1. tetragonal perovskite RuSrO₃ (I4/mcm, No. 140), -1% biaxial strain parallel to (110): PET-OMat-S (machine-learned potential) volume 12.3 Å³/atom; vs measured: unstrained RuSrO3 (Pnma): volume = 12.08 Å³/atom (diffraction)
2. C40 VSi2 (P6222), +2% biaxial strain in the (11-20) plane: LDA volume 12.7 Å³/atom; vs measured: unstrained VSi2 (P6422): volume = 12.82 Å³/atom (diffraction)